compound & space group & case & theory & calculated electronic band gap [eV] & expt. \\
\hline
Ta$_{3}$W & P4/mmm & - & PBEsol+SOC & 0.00 & - \\
GdScO3 & Pnma & - & DFT (PBEsol) & 3.28 & - \\
Nb$_{3}$Ru & Fm$\bar{3}$m & - & WC & 0.00 & - \\
In$_{2}$GeTe & I$\bar{4}$2d & -0.8% biaxial strain in the (001) plane & SG4 & 0.00 & - \\
TaNbNi & Ima2 & - & DFT (PBEsol) & 0.00 & - \\
ordered AlTe$_{0.75}$Se$_{0.25}$At & P1 & at 0.5 GPa & r²SCAN+D3(BJ) & 1.51 & - \\
ordered Sc$_{0.5}$In$_{0.5}$N & P4/nmm & - & DFT (PBEsol) & 0.41 & - \\
CsRbGeCl$_{4}$ & I4mm & - & TASK & 2.26 & - \\
ordered K$_{0.75}$Rb$_{0.25}$Br & Cmmm & - & r2SCAN meta-GGA & 5.00 & - \\
PtNi2Si4 & R-3m & at 6 GPa & BLYP & 0.00 & - \\
HfW$_{2}$C$_{2}$ & Immm & - & HSE06 hybrid DFT & 0.00 & - \\
Fr2AgAsCl6 & Fm-3m & +2.4% biaxial strain in the (001) plane, other dimensions held & HSE06 hybrid DFT & 2.20 & - \\
ordered Cd$_{0.25}$Hg$_{0.75}$Te & I$\bar{4}$2m & - & HSE06 hybrid DFT & 0.27 & - \\
ordered Ga$_{2}$Si$_{0.5}$Ge$_{1.5}$O$_{7}$ & R$\bar{3}$m & - & r2SCAN meta-GGA & 1.75 & - \\
BaMg$_{2}$P$_{2}$O$_{8}$ & P$\bar{3}$ & - & RS-DDH & 8.86 & - \\
GaAl$_{3}$BAs$_{5}$ & R3m & -2.25% biaxial strain in the (0001) plane, other dimensions held & RS-DDH & 0.94 & - \\
aluminum monoselenide & R3m & - & r²SCAN+D3(BJ) & 1.51 & - \\
BaSbBi & Cmmm & at 4.5 GPa & HSE06 hybrid DFT & 0.00 & - \\
Nb2Pt & I4/mcm & on the lattice of Nb2Co & LDA (VWN) & 0.00 & unstrained Nb2Pt (P42/mnm): band gap = 0 eV (a metal, no gap) \\
InPO4 & Cmcm & on the lattice of BiPO4 & PBEsol+D3 & 0.44 & unstrained InPO4 (orthorhombic, Cmcm): band gap = 4.5 eV \\
ordered AlP$_{0.5}$As$_{0.5}$ & Pmc2$_{1}$ & +1.5% uniaxial strain along [100] & HSE06 hybrid DFT & 2.32 & - \\
ZrSiO4 & I41/amd & +2% biaxial strain in the (110) plane & HSE06 hybrid DFT & 6.34 & unstrained ZrSiO4 (I41/amd): band gap = 7.1 eV (estimate from synchrotron-excited luminescence spectra) \\
PtSeTe & C2/m & +2.25% shear strain between [010] and [001] & DFT-LDA & 0.00 & - \\
MgZn$_{5}$Se$_{6}$ & P3m1 & on the lattice of MgZn5S6 & DD-r²SCANH & 3.72 & - \\